First-principles data

Crystal, Symmetry, Method, Remark, Result, experiment
FeCu, P4/mmm, PBEsol+SOC, -, density of states within about 0.2 eV of the Fermi energy 0.994 states/eV per atom; maximum site-projected spin moment 2.436 μ_B; maximum absolute site-resolved orbital moment m_orb 0.054 μ_B, "Fe0.5Cu0.5 (alloy, Fm-3m): ordered moment = 2.35 μB (for Fe, low-temperature saturation magnetization)"
trigonal In4Al2N3Sb3, "P3m1, no. 156", revTPSS, doubtful: it includes the strain energy of another functional's geometry, enthalpy of formation 0.02 eV atom⁻¹, -